First-principles data

| formula | space group | expt. | theory | magnetic moment [μB/atom] |
|---|---|---|---|---|
| K2MnI6 | Fm-3m | - | MS1 | 0.33 |
| GdF3 | P6_3/mmc | GdF3 (Pnma): saturation moment per atom = 1.75 μB (powder, 2 K, VSM magnetometry) | DFT-PBEsol | 1.75 |